Compound  Space group  Case  Method  Remark  Result  observed
Ti2KO4  Pmmn  -  r2SCAN  -  cell volume per atom 14.0 Å³/atom  -
magnesium metastannate (MgSnO3)  R3c  (11-20) slab  r2SCAN  -  IP 7.04 eV  -
Ni6NbSi  Pm-3m  -  PBEsol  -  E_f -0.38 eV per atom  -
PtZr2La  P4_2/nbc  -  r2SCAN  -  E_f -0.48 eV per atom  -
HfSr2O4  P4_2/ncm  -  DD-r2SCANH with spin-orbit coupling  -  computed energy band gap 6.69 eV  -
Ba2Ag2O5  P42/m  -  r2SCAN  -  ρ_calc 6.15 g/cm³; energy relative to competing phases 78 meV per atom; E_coh 4.08 eV per atom; electronic DOS g(EF) 0.27 per eV per atom  -
GeSiO4  C2/c  compare: mixture  PBEsol against the same mixture relaxed again  -  ΔE vs. competing-phase mixture (PBEsol) 76 meV per atom  -
SbSe2  C2/m  -  r2SCAN  -  electronic part of the relative permittivity at the r²SCAN level 14.26  -
Cu3AsS4  P-43m  -  HSE06+D3  -  computed min. direct gap 0.66 eV; computed band gap with SOC 0.14 eV; ρ_calc 4.65 g/cm³; energy relative to competing phases 27 meV per atom  Cu3AsS4 (Pmn21): smallest direct gap = 1.44 eV (optical and photocurrent spectra), band gap = 1.24 eV; Cu3AsS4 (enargite, Pmn21): density = 4.43 g/cm³
BiAuCu5Ca6P5  P-62m  -  r2SCANh  -  E_f -0.94 eV per atom  -
Ir2Ba3O9  P-3m1  -  HSE06  -  E_f -1.65 eV per atom  -
Cu4MnTh  F-43m  (1 1 0) slab  r2SCAN  -  E_vac − EF 3.88 eV  -
YTh2C6  C2/c  -  r2SCAN  -  computed energy band gap 0.00 eV  -
Be6Ni5  Immm  -  r2SCAN  -  E_f -0.33 eV per atom  -
Al2AgNaSe4  I-4  -  r2SCAN+rVV10  -  cell volume per atom 25.1 Å³/atom  -
MoV  Pm-3m  (1 1 1) slab  r2SCAN  -  E_vac − EF 4.09 eV  -
palladium monotelluride (PdTe)  R-3m  -  rev-vdW-DF2  -  magnetic moment 0.00 μB per atom  -
Ca11BaSi4Se10  P2_1/m  -  r2SCAN  -  magnetic moment 0.00 μB per atom  -
15R-carborundum  -  (0001) slab  r2SCAN  may be polar  surface energy σ 4.25 J m-2  SiC (hexagonal, P63mc): mean surface energy = 3 J/m²
AlTaB4  P6/mmm  -  r2SCAN  -  computed energy band gap 0.00 eV  -
Mn6Zn2Sb16O33  P1  -  r2SCAN+U  -  cell volume per atom 16.0 Å³/atom  -
IrBaGe3  Cmmm  neutral Ba vacancy defect, Ba-rich  r2SCAN  -  ΔEf 3.39 eV  -
RhPt2  Immm  (015) surface  r2SCAN+rVV10  -  surface energy σ 2.42 J m-2  -
Pt2Fe17  Fmmm  -  r2SCAN  -  magnetic moment 2.45 μB per atom  -
anti-CdI2-type ditantalum carbide  -  (0001) slab  r2SCAN  -  surface energy σ 3.13 J m-2  -
TcTi15Pb8O39N  Cm  -  r2SCANh  -  computed energy band gap 2.03 eV  -
AlFe3Si2  P4/mmm  -  r2SCAN  -  cell volume per atom 10.5 Å³/atom  -
Nb3TaN5  Cm  -  PBEsol  -  computed energy band gap 0.00 eV  -
HfMgN2  P3m1  -  r2SCAN  -  cell volume per atom 12.4 Å³/atom  -
Ru4Ni2Ca2KSi2P4  I4/mmm  -  r2SCAN  -  weighted surface energy γ̄ (Wulff shape) 0.82 J m-2; largest {hkl} Wulff area fraction 62 %; flatness of the Wulff construction 3.67; particle elongation (Gibbs–Wulff construction) 1; Wadell sphericity of the Wulff polyhedron 0.71; formation energy of a 5 nm nanoparticle -0.681 eV per atom  -
Ni2Co2Fe  P4/mmm  -  r2SCAN  -  highest magnetic moment on any atom 3.07 Bohr magnetons; μ0M 1.70 T; absolute spin polarisation at the Fermi level 49 %; magnetic energy difference ΔE = E_other − EFM (lowest-energy other order) 27 meV per magnetic atom  -
TlBi7Sc8B16O48  R-3  -  r2SCANh  -  computed energy band gap 3.43 eV  -